compound; symmetry; system; method; remark; result; experiment
GaAl2N2P; Cm; +1.2% biaxial strain in the (100) plane; DFT (PBEsol); without LO-TO splitting; highest optical phonon frequency at Γ 663 cm^-1; -
Na2ZnO2; I4/mmm; -; DFT (PBEsol); without LO-TO splitting; highest optical phonon frequency at Γ 761 cm^-1; -
CaCu4In; F-43m; -; MACE-MPA-0 (machine-learned potential); without LO-TO splitting; highest optical phonon frequency at Γ 227 cm^-1; -
CaRuNiO6; P312; lattice fixed to that of BaRuNiO6; PBEsol+SOC; -; magnetic moment per atom 0.22 μB/atom; -
MgCd2S3; P3m1; +1.2% biaxial strain in the (0001) plane; DFT (PBEsol); -; "minimum optical phonon frequency ω_min at the Γ point (imaginary modes negative) 40.90 cm^-1; κl,avg (300 K) 10.67 W/(m K); κ_lat ⊥ c at 300 K 11.89 W/(m K); c-axis lattice thermal conductivity at 300 K 8.244 W/(m K); Tr(κL)/3 at 300 K with zero isotopic mass variance 11.03 W/(m K)"; -
NaKPdC2; P3m1; -; DFT (r2SCAN); -; cell volume per atom 21.4 A^3/atom; -
TaZrN; P4/nmm; -; DFT (r2SCAN); -; "density of electronic states g(E) within roughly 0.2 eV on either side of the Fermi level 0.573 states/eV per atom; Hill shear modulus 68.02 GPa; aggregate Young's modulus Y (VRH) 183.7 GPa; c11 349.9 GPa; c12 167.7 GPa; c13 139.0 GPa"; -
B19 VPt; -; uniaxial [010] strain of +1.6%; optB88-vdW; -; calculated band-gap energy 0.00 eV; -
Hf6CNO; P312; uniaxial [1-100] strain of -4.5%; DFT (r2SCAN); -; average lateral strain 1.276 %; -
Al2NP; P3m1; -; DFT (PBEsol); -; formation enthalpy -0.72 eV atom⁻¹; -
LaN2; C2/c; -; GAM; -; density of electronic states g(E) within roughly 0.2 eV on either side of the Fermi level 0.659 states/eV per atom; -
chalcopyrite copper gallium selenide; I-42d; -; optB88-vdW; -; cell volume per atom 22.6 A^3/atom; volume = 21.76 Å³/atom (293 K, diffraction)
TaNiGa; P-6m2; -; r²SCAN+rVV10; -; "density of electronic states g(E) within roughly 0.2 eV on either side of the Fermi level 0.724 states/eV per atom; ⟨vF⟩ 2.960 10⁵ m/s"; -
K2Na2SnO4; C2/m; -; DFT (PBEsol); doubtful; total (electronic + ionic) dielectric constant 9.1; -
MgZn2O3; Immm; -; vdW-DF-cx; doubtful: it includes the strain energy of another functional's geometry; formation enthalpy -1.94 eV atom⁻¹; -
Ag2HgSnS2Se2; Fmm2; +1.2% equibiaxial strain in (001); PBEsol0; -; calculated minimum direct energy gap 1.093 eV; -